Computed values

When Sr₆Ca₆SnSi₅ (P6̄) (-1.5% (0001) biaxial strain) is calculated with DFT (r2SCAN), the cell length a is 8.027 angstrom, the cell parameter along the c axis is 9.849 angstrom, the theoretical density is 3.098 g/cm³, the ⟨d_NN⟩ is 3.152 angstrom, the minimum distance from Sn to its nearest neighbors is 3.152 angstrom and the d_max from Sn to its first coordination shell is 3.480 angstrom. When NaSrRhF₆ (P312) (+1.6% (0001) biaxial strain) is calculated with hybrid DFT (HSE06), the cell length a is 5.634 angstrom, the cell parameter along the c axis is 5.051 angstrom, the theoretical density is 3.916 g/cm³, the ⟨d_NN⟩ is 2.070 angstrom, the minimum distance from Rh to its nearest neighbors is 1.984 angstrom and the d_max from Rh to its first coordination shell is 1.984 angstrom. We ran DFT-PBEsol on CoNiPt₂ (Pmmm) (ordered Pmmm structure with 17% unlike-atom pairs) and found that its cell length a is 2.664 angstrom, its cell length b is 3.623 angstrom, its cell parameter along the c axis is 16.00 angstrom, its theoretical density is 16.37 g/cm³ and its ⟨d_NN⟩ is 2.610 angstrom. When Hf₃SSeTe₄ (P3m1) is calculated with r2SCAN+D3(BJ), the cell length a is 3.869 angstrom, the cell parameter along the c axis is 19.66 angstrom, the theoretical density is 7.538 g/cm³, the ⟨d_NN⟩ is 2.755 angstrom, the minimum distance from S to its nearest neighbors is 2.557 angstrom and the d_max from S to its first coordination shell is 2.557 angstrom. Experimentally, unstrained LaMnGe (P4/nmm) has a = 4.254 Å. When LaMnGe (P4/nmm) (+1% uniaxial strain along [001]) is calculated with DFT-PBEsol, the cell length a is 4.051 angstrom, the cell parameter along the c axis is 7.488 angstrom, the theoretical density is 7.201 g/cm³, the ⟨d_NN⟩ is 2.658 angstrom, the minimum distance from Mn to its nearest neighbors is 2.467 angstrom and the d_max from Mn to its first coordination shell is 2.467 angstrom. We ran DFT (r2SCAN) on NiCuAl (Imma) (at 1.5 GPa) and found that its cell length a is 4.580 angstrom, its cell length b is 4.815 angstrom, its cell parameter along the c axis is 6.616 angstrom, its theoretical density is 6.794 g/cm³, its ⟨d_NN⟩ is 2.453 angstrom and its minimum distance from Ni to its nearest neighbors is 2.344 angstrom. When BaSrTiRuO₆ (F4̄3m) is calculated with DFT (r2SCAN), the cell length a is 7.916 angstrom, the theoretical density is 6.292 g/cm³, the ⟨d_NN⟩ is 2.136 angstrom, the minimum distance from Ti to its nearest neighbors is 1.968 angstrom and the d_max from Ti to its first coordination shell is 1.968 angstrom. When Pt₃Pd₂In (Fddd) is calculated with DFT (r2SCAN), the cell length a is 5.686 angstrom, the cell length b is 7.895 angstrom, the cell parameter along the c axis is 16.90 angstrom, the theoretical density is 15.99 g/cm³, the ⟨d_NN⟩ is 2.775 angstrom and the minimum distance from In to its nearest neighbors is 2.790 angstrom. We ran DFT-PBEsol on SrPdFeAs2 (F222) (+1.6% uniaxial strain along [001]) and found that its cell length a is 5.831 angstrom, its cell length b is 5.840 angstrom, its cell parameter along the c axis is 11.36 angstrom, its theoretical density is 6.863 g/cm³, its ⟨d_NN⟩ is 2.615 angstrom and its minimum distance from Sr to its nearest neighbors is 3.291 angstrom. We ran DFT (r2SCAN) on KLaSn₂O₆ (I4̄2m) (-1% (001) biaxial strain) and found that its cell length a is 5.615 angstrom, its cell parameter along the c axis is 8.322 angstrom, its theoretical density is 6.473 g/cm³, its ⟨d_NN⟩ is 2.159 angstrom, its minimum distance from O to its nearest neighbors is 2.043 angstrom and its d_max from O to its first coordination shell is 2.081 angstrom. When AgTiSnS₄ (Imma) is calculated with DFT (r2SCAN), the cell length a is 7.261 angstrom, the cell length b is 7.644 angstrom, the cell parameter along the c axis is 10.76 angstrom, the theoretical density is 4.480 g/cm³, the ⟨d_NN⟩ is 2.483 angstrom and the minimum distance from Ag to its nearest neighbors is 2.488 angstrom. We ran DFT (r2SCAN) on HfAlGe (Cmcm) and found that its cell length a is 3.842 angstrom, its cell length b is 14.44 angstrom, its cell parameter along the c axis is 3.821 angstrom, its theoretical density is 8.711 g/cm³, its ⟨d_NN⟩ is 2.720 angstrom and its minimum distance from Hf to its nearest neighbors is 2.725 angstrom. We ran DFT (r2SCAN) on Mn₂Ni₄PtPd (Pmmm) and found that its cell length a is 3.673 angstrom, its cell length b is 3.695 angstrom, its cell parameter along the c axis is 7.379 angstrom, its theoretical density is 10.71 g/cm³, its ⟨d_NN⟩ is 2.602 angstrom and its minimum distance from Pd to its nearest neighbors is 2.603 angstrom. We ran hybrid DFT (HSE06) on Rb₃TaSe₃Te (Cmc2₁) and found that its cell length a is 10.88 angstrom, its cell length b is 13.12 angstrom, its cell parameter along the c axis is 8.769 angstrom, its theoretical density is 4.257 g/cm³ and its ⟨d_NN⟩ is 2.818 angstrom. When Cd2SnPbP3Sb (P1) is calculated with DFT (r2SCAN), the cell length a is 6.097 angstrom, the cell length b is 6.160 angstrom, the cell parameter along the c axis is 7.418 angstrom, the theoretical density is 5.591 g/cm³ and the ⟨d_NN⟩ is 2.591 angstrom. When MnTe (P63/mmc) is measured, a = 4.116, c = 6.661 Å (polycrystal, 4 K, neutron powder diffraction). When MnTe (α, NiAs type, P63/mmc) is measured, the density is 6.14 g/cm³ (from older lattice constants, X-ray lattice constants). We ran DFT-PBEsol on manganese(II) telluride (MnTe) (P6₃/mmc) (remark: not the ground state) and found that its cell length a is 4.118 angstrom, its cell parameter along the c axis is 5.675 angstrom, its theoretical density is 7.274 g/cm³ and its ⟨d_NN⟩ is 2.769 angstrom.